Calculated properties

1. NbTaCs2O6 in Pmm2, No. 25, biaxially strained by -1.2% in the (001) plane: DFT (r2SCAN) (remark: doubtful) hole effective mass m_h* harmonically averaged over directions 1.573 mₑ
2. AlGaPAs in P3m1, No. 156, biaxially strained by -0.5% in the (0001) plane: DFT (PBEsol) out-of-plane strain ε_⊥ for the (0001) orientation 0.229 %
3. CsO3Cl in R3m, No. 160, biaxially strained by +1.5% in the (11-20) plane: DFT (PBE) energy difference ΔE with respect to the unstrained lattice 0.176 meV/atom, ⟨σ_∥⟩ (tension positive) 0.273 GPa
4. LuLaO3 in P21/m, No. 11, biaxially strained by +1% in the (001) plane: DFT (PBEsol) volume per atom 14.1 Å^3/atom
5. YNaF4 in R-3m, No. 166: DFT (PBE) Hill shear modulus 29.94 GPa, Young's modulus (Voigt–Reuss–Hill average) 74.80 GPa, second-order elastic constant C11 118.6 GPa, second-order elastic constant C12 42.90 GPa, second-order elastic constant C13 23.10 GPa
6. NaNbO3 in Amm2: HSE06@PBE calculated bandgap 3.92 eV; vs lab value: NaNbO3 (Pbcm): band gap = 3.4 eV (photoconductivity)
7. SnHgPb4Te6 in P-3m1, No. 164: PBE0 calculated minimum direct energy gap 1.564 eV
8. skutterudite RhSb3: DFT (PBEsol) volume per atom 24.7 Å^3/atom; vs lab value: volume = 24.59 Å³/atom (diffraction)
9. GaP in P63/mmc, No. 194: rVV10 lowest zone-center optical phonon frequency (negative if imaginary) -128.7 cm^-1
10. AlGa2N3 in Imm2, No. 44, uniaxially strained by +2% along [010]: LDA (VWN) calculated bandgap 2.40 eV; vs lab value: AlGa2N3 (alloy, P63mc): band gap = 4.09 eV (film, photoluminescence peak)
11. ScSbSeTe2, two-dimensional (2D) nanosheet: MACE-MPA-0 (machine-learned potential) average two-dimensional elastic modulus E_2D 50.54 N/m
12. NiCo5Ti4 in P4/mmm, No. 123: DFT (PBEsol) average DOS within approximately ±0.2 eV of the Fermi level 1.141 states/eV per atom, electron spin polarization in an energy window around E_F -14.99 %, largest single-site spin moment (m_max) 0.407 μ_B